Calculated properties

compound; space group; case; lab value; theory; result
wurtzite-stannite MgCu2SiS4; -; -2.4% biaxial strain parallel to (010); unstrained MgCu2SiS4 (Pmn21): band gap = 3.2 eV (powder, UV/Vis/NIR diffuse reflectance); HSE06; calculated minimum vertical band gap 3.244 eV
HgPtCl6; C2/m; +1.5% axial strain in the [001] direction; -; rVV10; calculated minimum vertical band gap 1.161 eV
LiYS2; I41/amd; -0.8% biaxial strain parallel to (001); -; HSE06; calculated minimum vertical band gap 2.955 eV
B1 AlN; -; -0.5% biaxial strain parallel to (001); AlN (F-43m): smallest direct gap = 5.93 eV (film, spectroscopic ellipsometry); HSE06; calculated minimum vertical band gap 7.381 eV
SrCa2NSb; P4/mmm; -; -; DD-r2SCANH; calculated minimum vertical band gap 1.142 eV
Al2SiS; I-42d; -; -; r²SCAN; calculated minimum vertical band gap 1.808 eV
GaAlO3; Pmn21; -; GaAlO3 (alloy, R-3c): band gap = 6.45 eV (film, XPS energy-loss onset); HLE17; calculated minimum vertical band gap 3.473 eV
In3Al2As2Sb3; Imm2; -; -; r²SCAN; calculated minimum vertical band gap 0.484 eV
ZnGa2SnAs4; I-42m; at the lattice parameters of CdGa2SnAs4; -; r2SCAN0; calculated minimum vertical band gap 1.352 eV
Sc2CdO4; R3m; -; -; PBEsol0; calculated minimum vertical band gap 4.367 eV
Ba4Li3AgP4; Imm2; -; -; LDA; calculated minimum vertical band gap 0.837 eV
LaH2I; R-3m; -; -; HSE06+D3(BJ); "calculated minimum vertical band gap 3.456 eV; harmonic mean of the directional hole effective masses 0.836 m0; G_Hill 25.53 GPa; isotropic Young's modulus in the Voigt–Reuss–Hill (VRH) scheme 62.91 GPa; single-crystal elastic constant C11 110.9 GPa; single-crystal elastic constant C12 28.59 GPa"
BaScAgSe3; Cmcm; -; -; HSE06; calculated minimum vertical band gap 2.014 eV
Y2Ga2Al3As7; R3m; -; -; r²SCAN; calculated minimum vertical band gap 1.212 eV
K2Na2SiO4; C2/m; -; -; HSE06; calculated minimum vertical band gap 1.951 eV
InGa2AsP2; I-4m2; -; -; PBE0-1/3; calculated minimum vertical band gap 2.719 eV